formula & symmetry & system & functional & RI at 589 nm (incl. excitons) & experimental value \\
\hline
Cs3F2Cl & P-3m1 & - & HSE06+BSE & 1.679 & - \\
NaLi3Se2 & P-4m2 & on the lattice of NaLi3S2 & HSE06+BSE & 2.365 & - \\
magnesium scandium tin oxide MgSc$_2$SnO$_6$ & R3, #146 & at 8 GPa & HSE06+BSE & 2.095 & - \\
gallium aluminum nitride GaAl$_3$N$_4$ & P-4m2, #115 & (001) plane strained biaxially by -1.2% & HSE06+BSE & 2.254 & - \\
LiGeNO & R3m, #160 & - & HSE06+BSE & 2.084 & - \\
sodium lutetium oxide NaLuO$_2$ & P6$_3$/mmc, #194 & - & HSE06+BSE & 1.995 & - \\
rhombohedral KNbO$_3$ & R3m, #160 & uniaxially strained by +0.5% along [1-100] & HSE06+BSE & 2.360 & unstrained KNbO3 (Amm2): refractive index = 2.33 (at 633 nm) \\
Mg$_2$SSe & R-3m, #166 & (0001) plane strained biaxially by -0.5% & G0W0+BSE & 2.563 & - \\
hafnium zirconium oxide Hf$_3$ZrO$_8$ & I-42m, #121 & - & HSE06+BSE & 2.250 & - \\
AlB$_4$N$_5$ & Imm2, #44 & (001) plane strained biaxially by +2% & HSE06+BSE & 2.165 & - \\
K2MgCl2I2 & I4/mmm & - & HSE06+BSE & 1.957 & - \\
magnesium zinc selenide MgZnSe$_2$ & P-4m2, #115 & - & HSE06+BSE & 2.735 & - \\
lead zirconium titanium oxide Pb$_2$ZrTiO$_6$ & Cm, #8 & (010) plane strained biaxially by -1.5% & HSE06+BSE & 2.612 & PbZr0.5Ti0.5O3 (alloy, P4mm): refractive index = 2.54 (film, ellipsometry at 633 nm) \\
magnesium aluminum gallium oxide MgAlGaO$_4$ & Cmc2$_1$, #36 & - & HSE06+BSE & 1.897 & - \\
CaHfGeO5 & C2/c & +3% biaxial strain in the (001) plane & HSE06+BSE & 1.977 & - \\
barium strontium calcium oxide BaSr$_2$CaO$_4$ & Cmmm, #65 & (001) plane strained biaxially by -1.6% & HSE06+BSE & 2.100 & - \\
scandium indium aluminum nitride ScInAlN$_3$ & P3m1, #156 & uniaxially strained by -0.75% along [1-100] & HSE06+BSE & 2.840 & - \\
CaSnO3 & R-3 & +1% biaxial strain in the (0001) plane & HSE06+BSE & 2.031 & - \\
3C-SiC & F-43m, #216 & strained +0.75% in shear between [110] and [001] & HSE06+BSE & 2.741 & unstrained SiC (β, F-43m): refractive index = 2.6525 (at 589 nm) \\
Ba$_2$ScSbO$_6$ & Fm-3m, #225 & - & G0W0+BSE & 2.087 & - \\
zinc hafnium nitride ZnHfN$_2$ & I-42d, #122 & - & HSE06+BSE & 2.613 & - \\
MgZnO2 & Pmmn & - & HSE06+BSE & 1.970 & - \\
Sr$_2$SiF$_8$ & C2/m, #12 & - & HSE06+BSE & 1.503 & - \\
CdY$_2$SiO$_6$ & R-3, #148 & same cell size and shape as CdLa$_2$SiO$_6$ & G0W0+BSE & 2.146 & - \\